DFT results

Q: What does HSE06 give for CsAgInF6 (Imma)?
A: The calculated min. direct gap is 2.66 eV.

Q: What does HSE06 give for orthorhombic CsZn2HP2O8 (#64)?
A: The calculated min. direct gap is 6.03 eV and the calculated fundamental gap including spin–orbit effects is 6.03 eV.

Task: estimate the HSE06 result for monoclinic TiO(SeO4) (#15).
Answer: calculated min. direct gap 4.39 eV and calculated fundamental gap including spin–orbit effects 4.37 eV

Q: What does GW (G₀W₀@r2SCAN) give for antifluorite K2Se?
A: The calculated min. direct gap is 4.18 eV, the QP weight at the VBM is 0.77, the spectral weight of the quasiparticle peak at the CBM is 0.83, the calculated fundamental gap including spin–orbit effects is 4.00 eV and the calculated SOC-corrected minimum direct gap is 4.09 eV.

Task: estimate the HSE06 result for Cu2PtO5 (C2/c).
Answer: calculated min. direct gap 1.03 eV

Task: estimate the HSE06 result for monoclinic Rb2HPO4 (#4).
Answer: calculated min. direct gap 6.08 eV and calculated fundamental gap including spin–orbit effects 6.08 eV

Task: estimate the r2SCAN+rVV10 result for monoclinic CsPaTe2Cl (#11).
Answer: calculated min. direct gap 0.77 eV and calculated fundamental gap including spin–orbit effects 0.59 eV

Task: estimate the r2SCAN+U result for triclinic Mn6O7F5 (#1).
Answer: calculated min. direct gap 0.46 eV

Task: estimate the HSE06 result for monoclinic ZnVCl4 (zinc vanadium chloride) (#10).
Answer: calculated min. direct gap 3.91 eV

Task: estimate the HSE06 result for orthorhombic Bi2NbO5F (#29).
Answer: calculated min. direct gap 3.64 eV, calculated fundamental gap including spin–orbit effects 3.38 eV and calculated SOC-corrected minimum direct gap 3.38 eV

Q: What does HSE06 give for monoclinic NiGa2S4 (nickel gallium sulfide) (#5)?
A: The calculated min. direct gap is 2.43 eV.
Experimentally, NiGa2S4 (P-3m1) has a smallest direct gap of 1.71 eV (0 K, direct absorption edge against temperature).

Task: estimate the HSE06 result for cubic Ca4Ru6O19 (calcium ruthenium oxide) (#197).
Answer: calculated min. direct gap 1.78 eV

Q: What does HSE06 give for RbSb4F13 (I4/m)?
A: The calculated min. direct gap is 6.20 eV, the calculated fundamental gap including spin–orbit effects is 6.05 eV and the calculated SOC-corrected minimum direct gap is 6.16 eV.

Q: What does HSE06 give for trigonal LaAg(SO4)2 (#164)?
A: The calculated min. direct gap is 5.73 eV, the calculated fundamental gap including spin–orbit effects is 5.54 eV and the calculated SOC-corrected minimum direct gap is 5.63 eV.

Task: estimate the HSE06 result for orthorhombic C8H4N2 (#31).
Answer: calculated min. direct gap 4.41 eV and calculated fundamental gap including spin–orbit effects 4.29 eV

Q: What does HSE06 give for orthorhombic Au3NbTe2Se2 (#35)?
A: The calculated min. direct gap is 1.87 eV, the calculated fundamental gap including spin–orbit effects is 1.46 eV and the calculated SOC-corrected minimum direct gap is 1.84 eV.